With PBEsol, we obtain for K7NaO4 (space group P-43m) a reciprocal of the direction-averaged inverse hole effective mass of 3.986 m_e and a maximum phonon frequency at Γ (simulation cell) of 317.4 1/cm.

Calculations on scheelite-type SrMoO4 (space group I41/a) with PBEsol yield a reciprocal of the direction-averaged inverse hole effective mass of 2.442 m_e, a polycrystalline shear modulus in the Voigt-Reuss-Hill approximation of 33.64 GPa, a Young's modulus (Voigt–Reuss–Hill average) of 87.31 GPa, a single-crystal elastic constant C11 of 120.2 GPa, a single-crystal elastic constant C12 of 61.89 GPa and a single-crystal elastic constant C13 of 46.10 GPa. Measurements on it find a shear modulus of 36.37 GPa (298 K, Hill average from single-crystal elastic constants, ultrasonic pulse), a Young's modulus of 87 GPa, a C11 of 119 GPa (ultrasound velocities), a C12 of 62 GPa (ultrasound velocities) and a C13 of 44.36 GPa (single crystal).

With PBE+D3, we obtain for Na3As-type Li3P (+1% biaxial strain in the (11-20) plane) a reciprocal of the direction-averaged inverse hole effective mass of 0.634 m_e, an E_strain of 0.965 meV/atom and an average in-plane stress (σ_xx + σ_yy)/2 (tensile > 0) of 1.067 GPa.

Calculations on InP (-3% uniaxial strain along [001]) with PBEsol yield a reciprocal of the direction-averaged inverse hole effective mass of 0.102 m_e, a polycrystalline shear modulus in the Voigt-Reuss-Hill approximation of 32.00 GPa, a Young's modulus (Voigt–Reuss–Hill average) of 83.22 GPa, an E_strain of 4.020 meV/atom and a stress along the uniaxial loading direction (positive for tension) of -1.615 GPa. In experiments on unstrained InP (F-43m), the hole mass is 0.64 m_e, the shear modulus is 33 GPa and the Young's modulus is 89 GPa.

With GLLB-SC, we obtain for vacancy-ordered double perovskite Cs2SnCl6 (-0.5% biaxial strain in the (001) plane) (remark: doubtful) a reciprocal of the direction-averaged inverse hole effective mass of 2.181 m_e.

With PBE, we obtain for AlBAs2 (space group P3m1) (remark: doubtful: the gap is so narrow that the bands may be inverted) a reciprocal of the direction-averaged inverse hole effective mass of 0.216 m_e.

Calculations on anti-CdCl2-type Cs2O (at 4.5 GPa) with mBJ yield a reciprocal of the direction-averaged inverse hole effective mass of 1.380 m_e.

With LDA, we obtain for InB3P4 (space group I-42m) a reciprocal of the direction-averaged inverse hole effective mass of 0.253 m_e, a polycrystalline shear modulus in the Voigt-Reuss-Hill approximation of 98.54 GPa, a Young's modulus (Voigt–Reuss–Hill average) of 237.9 GPa, a single-crystal elastic constant C11 of 237.0 GPa and a single-crystal elastic constant C12 of 84.36 GPa.